Computed values

Crystal & Symmetry & Case & Method & Remark & net magnetic moment μ [μB per atom] & experiment \\
\hline
SrCoCO2 & #123 & - & DFT (LDA) & - & 0.12 & - \\
TiWCo4 & #216 & - & PW91 & - & 0.26 & - \\
Fe3Ni2 & #12 & -1.5% [001] uniaxial strain & DFT-PBE & - & 1.80 & unstrained Fe0.6Ni0.4 (alloy, Fm-3m): saturation moment per atom 1.82 μB \\
CdCuO2 & R3m & - & optB86b-vdW & - & 0.00 & - \\
K3Mn2F9 & #1 & - & DFT (r2SCAN) & - & 0.57 & - \\
CoAg2Al3 & #156 & -3% [1-100] uniaxial strain & DFT-PBEsol & - & 0.08 & - \\
Cs3NiFeO4 & #63 & - & DFT (r2SCAN) & - & 0.33 & - \\
RbNiCl3 & P63/mmc & -0.75% biaxial strain in the (0001) plane & B3LYP & - & 0.40 & - \\
rhombohedral chromium trichloride & - & - & hybrid DFT (HSE06) & - & 0.75 & saturation moment per atom 0.75 μB (rhombohedral low-temperature phase, in a saturating field, 2 K, magnetization) \\
Lu2NiSi4O12 & #12 & - & PBE+U & - & 0.10 & - \\
ScSbCo2O6 & #146 & - & DFT (r2SCAN) & - & 0.00 & - \\
Ti2Co3Ag & #166 & - & optB88-vdW & - & 0.35 & - \\
NaCrO2 & C2/m & -3% biaxial strain in the (001) plane & mBJ & - & 0.00 & - \\
MgMnTe2 & #115 & - & hybrid DFT (HSE06) & - & 0.00 & - \\
Fe3Si (triiron silicide) & #221 & - & DFT-PBEsol & - & 1.52 & Fe3Si (D0_3, Fm-3m): saturation moment per atom 1.27 μB (6.5 K, bulk, prepared at 800 C) \\
Ni4MnCu3 & #139 & +1.5% equibiaxial strain in (001) & DFT-PBEsol & - & 0.59 & - \\
ordered Ba1.5Ca0.5CoO3 & #8 & - & DFT (r2SCAN) & - & 0.00 & - \\
Co3Ge2 & #187 & -1.5% [0001] uniaxial strain & optB88-vdW & - & 0.36 & - \\
NaNiVF6 & P42nm & - & PBE+U & - & 0.00 & - \\
YRu3GaBi & #187 & - & DFT (r2SCAN) & doubtful & 0.27 & - \\
MgCdNiF6 & #163 & - & DFT (r2SCAN) & - & 0.22 & - \\
MgCr4O8 & #216 & spins antiparallel between neighbouring (001) planes & AM05 & - & 0.00 & - \\
TaVO4 & Cmmm & on the lattice of TaNbO4 & DFT (r2SCAN) & - & 0.33 & - \\
Cs2VFeF8 & P2/c & - & PBE+U & - & 0.25 & - \\